DFT results

crystal; symmetry; system; measured; functional; remark; calculated band gap Eg [eV]
monoclinic ScPS2; C2/c; -; -; r²SCAN; -; 0.00
triclinic ZnIn2S2Se2; P1; at a pressure of 8 GPa; -; PBEsol; -; 1.11
Ba2Cu2STeSe; Cm; +2% biaxial strain in the (001) plane; -; HSE06; -; 1.74
tetragonal KLiCdSe2; I-4m2; -; -; GW (G0W0 from r2SCAN); -; 2.77
rhombohedral Ga4Al3Sb7; R3m; -; -; PBEsol; -; 0.36
AgAlO2; Pna21; -2.4% biaxial strain in the (001) plane; unstrained AgAlO2 (Pna21): band gap = 2.83 eV; HSE06; -; 2.46
monoclinic Ag2CuGaF6; C2/m; -; -; r2SCAN+D4; -; 1.55
rhombohedral BaGe2I6; R-3m; -; -; rev-vdW-DF2; -; 1.73
cubic CaAlF6; Fm-3m; uniaxial strain ε = +1.5% along [111]; -; vdW-DF-cx; -; 0.00
monoclinic Ba2Ag2S2Se; C2/m; +3% biaxial strain parallel to (001); -; SCAN; -; 1.35
tetragonal YMn2Pb2; I4/mmm; -; -; PBEsol+DMFT; not the ground state; 0.00
Sn2Ge2SSe3; Pm; -; -; evGW0@PBEsol; -; 1.02